At the DFT (r2SCAN) level, C13H11Br2N2Sb in Cm (biaxially strained by +1% in the (001) plane) shows a V/N of 13.2 A^3/atom. In the lab, unstrained C13H11Br2N2Sb (Cm) shows a volume of 12.23 Å³/atom (120 K, diffraction).

According to DFT (LDA), HgB2C8N8 in P-3m1 has an electron effective mass of 1.35 m0.

At the LAK level, BiVF6 in R-3 shows a highest spin magnetic moment among all atomic sites of 1.882 μB.

At the hybrid DFT (HSE06) level, Li2RaGeSe4 in I-42m shows a theoretical VBM–CBM gap of 2.45 eV.

At the PBEsol+D3 level, CaMgSb in I4/mmm (uniaxial strain ε = -3% along [001]) shows a density of states N(E) averaged over approximately E_F ± 0.2 eV of 0.261 states/eV per atom.

At the MVS level, cubic ZrCuF6 in Fm-3m shows a total magnetic moment per atom of 0.12 μ_B/atom.

At the hybrid DFT (HSE06) level, paramelaconite (Cu4O3) (biaxially strained by -1.6% in the (110) plane) (remark: doubtful) shows a theoretical VBM–CBM gap of 1.79 eV. When Cu4O3 (I41/amd) is measured, the optical gap is 1.37 eV (the onset of strong absorption, above a weaker tail, at room temperature, by optical absorption, on a film).

According to DFT-PBEsol, cadmium metaborate in I4/m (remark: without LO-TO splitting) has a maximum zone-center phonon frequency (no LO-TO splitting) of 1198 cm-1.